{"formula": "CO2-III", "sg": "#64", "case": "at p = 2 GPa", "xc": "r²SCAN+D3(BJ)", "volume [Å³ per atom]": 12.1, "measured": "CO2 (Pa-3) at ambient pressure: volume 14.82 Å³/atom (150 K, diffraction)"}
{"formula": "CaRuFeP2", "sg": "I-4m2", "xc": "HSE", "D(E) averaged from about 0.2 eV below to about 0.2 eV above E_F [states/eV per atom]": 0.221}
{"formula": "Zr4PSe5", "sg": "#12", "case": "+2.4% biaxial (001) strain at constant perpendicular cell length", "xc": "PET-OMat-S (machine-learned potential)", "strain-induced change in total energy [meV/atom]": 11.95, "average of the two in-plane principal stresses (tension taken as positive) [GPa]": 3.208}
{"formula": "Co2SeS", "sg": "P-3m1", "xc": "MACE-MPA-0 (machine-learned potential)", "remark": "without LO-TO splitting", "highest phonon wavenumber at q = 0 (without LO–TO splitting) [cm^-1]": 238}
{"formula": "Li3GaN2", "sg": "#206", "case": "biaxially strained by -2% in the (110) plane", "xc": "r²SCAN+D3(BJ)", "calculated bandgap energy [eV]": 3.11, "measured": "unstrained Li3GaN2 (Ia-3): optical gap 4.15 eV (optical absorbance)"}
{"formula": "BaAuRhP2", "sg": "#119", "xc": "r²SCAN", "second-order elastic constant C33 [GPa]": 90.99, "second-order elastic constant C44 [GPa]": 22.42, "VRH Poisson's ratio": 0.349, "v_L (polycrystal) [km s⁻¹]": 3.608, "transverse wave speed c_T in a polycrystalline solid [km s⁻¹]": 1.738, "Θ_D (elastic) [K]": 209.5}
{"formula": "InGa2Al3As6", "sg": "P3m1", "case": "+1.6% uniaxial strain along [11-20]", "xc": "MACE-MPA-0+D3(BJ) (machine-learned potential)", "strain-induced change in total energy [meV/atom]": 1.590, "uniaxial normal stress (compression negative) [GPa]": 1.332}
{"formula": "demicheleite-(I) (BiSI)", "sg": "#62", "xc": "r²SCAN+D3(BJ)", "CBM effective mass [mₑ]": 0.36}
{"formula": "Cd2MgS3", "sg": "Cc", "xc": "PET-OMat-S (machine-learned potential)", "K_0 [GPa]": 54}
{"formula": "ZrTa5C4", "sg": "#156", "xc": "HSE", "lowest q = 0 optical phonon frequency ν_opt (minus sign if imaginary) [cm^-1]": -70.73}
{"formula": "CaPbTi2O6", "sg": "#99", "xc": "r²SCAN+rVV10", "calculated bandgap energy [eV]": 2.36}
{"formula": "InGaB2P4", "sg": "#5", "case": "C2 ordered phase", "xc": "WC", "remark": "doubtful: it includes the strain energy of another functional's geometry", "total-energy difference E − E(ordered Amm2) [meV/atom]": -9.657}